Sc3GeN2 (P63/mmc) | r2SCAN | E_f: -1.70 eV/atom
Hg₈Zn₃ReTe₁₂ (P1, triclinic) | r²SCAN+rVV10 | modulus of elasticity in shear: 14 GPa | modulus of elasticity in tension: 37 GPa
IrO2 (P42/mnm), (210) surface | r2SCAN | γ_surf: 2.12 J/m2
Ag₂MgGeO₄ (Pc, monoclinic) | HSE06 | calculated band gap: 2.14 eV
KSr2ScSi2O8 (P-3m1) | r2SCAN | E_f: -3.23 eV/atom
delafossite CuGaO2 (R-3m) | HSE06 | valence band complexity factor N_v*K* from HSE06: 13.1 | minimum effective mass of holes over all directions at the HSE06 level: 1.63 mₑ | largest principal hole effective mass (HSE06): 4.32 mₑ | minimum vertical separation between the two highest valence bands near the VBM (HSE06): 1.18 eV | assured hole Fermi surface complexity factor (HSE06): 13.1 | assured m*_DOS,h (HSE06): 10.24 mₑ
Ag₂GeTeS₂ (Cmc2₁, orthorhombic) | r²SCAN+rVV10 | B_0: 55 GPa
ZrIrSb (F-43m) | HSE06 | calculated lowest direct bandgap: 2.45 eV | calculated band gap with SOC: 1.91 eV [experiment: smallest direct gap 1.9 eV (powder, diffuse reflectance), optical gap 1.9 eV (diffuse reflectance)]
black ZnP₂ | HSE06 | average volume per atom: 20.0 Å^3/atom [experiment: ZnP2 (P43212): volume 19.82 Å³/atom (diffraction)]
Pt5Al3 (Pbam) | RPBE (remark: −1.44 eV on another face) | DFT-RPBE CO adsorption energy: -1.21 eV
Ti6PtSb (Pm-3), (110) surface | PBEsol | γ_surf: 2.23 J/m2
CdGa₂SnAs₄ (I4̄2m, tetragonal), point defect S_As | a hydrogen-like model (on r²SCAN+rVV10's band mass) (remark: a hydrogen-like estimate) | donor level below the CBM (HSE06): 0.00 eV | HSE06-calculated depth ΔE of the deepest defect level from the closer of E_c and E_v: 0.00 eV
MnInO₃ (P6₃/mmc, hexagonal) | r2SCAN | crystallographic density D_x: 6.27 g/cm³ | E_hull (compound itself excluded from the hull): -4 meV atom⁻¹ | cohesive energy of the solid: 4.80 eV/atom
Ca₅Pb₃ (P6₃/mcm, hexagonal) | r2SCAN | magnetization M: 0.00 μB/atom
InBi₂Te (P4/mmm, tetragonal) | r²SCAN+rVV10 | magnetization M: 0.00 μB/atom
SrRh₄As₂ (2 1 1) surface (P4₂/mnm, tetragonal) | r2SCAN | E_vac − E_F: 3.87 eV
SiSe₂ (1 1 1) surface (Fdd2, orthorhombic) | r²SCAN+rVV10 (remark: from the mean of two faces 0.5 eV apart) | semi-local DFT electron affinity (EA): 3.49 eV | ionization potential (semilocal DFT): 6.04 eV
LaPd₂Au₄ (1 1 0) surface (I4/mmm, tetragonal) | the study of adsorption in HSE06+D4 (starting from r²SCAN's structures) | HSE06-D4 adsorption energy of OH: -0.68 eV | ΔE_ads of O (HSE06-D4): 0.67 eV | ΔΔE_ads(O − OH) with the D4-corrected HSE06 hybrid functional: 1.35 eV
Fe2Co3Si (Cmmm) | r2SCAN | magnetization M: 1.79 μB/atom
Ag₃GeO₄ (P4̄3n, cubic) | r2SCAN | degree of elongation of the equilibrium particle shape: 1 | Wulff shape flatness: 1 | percentage of total facet area from the dominant form in the equilibrium morphology: 71 % | area-averaged γ of the equilibrium crystal shape (ECS): 0.607 J/m2 | ΔE_f (5 nm particle): -0.696 eV/atom | sphericity (Wulff construction): 0.94
Cs₂Bi₂O₅ (Imma, orthorhombic) | r2SCAN | B_0: 66 GPa
BaPd₂Sb₂ (P4/nmm, tetragonal), neutral point defect V_Sb, Sb-rich | r2SCAN | energy of formation: 1.22 eV
Cu₃NbTe₂Se₂ (Cmm2, orthorhombic) | r2SCAN | crystallographic density D_x: 5.88 g/cm³ | E_hull (compound itself excluded from the hull): 2 meV atom⁻¹ | cohesive energy of the solid: 3.95 eV/atom
Gd₂Os (0 0 1) surface (P2₁/m, monoclinic) | r²SCAN+rVV10 | γ_surf: 1.15 J/m2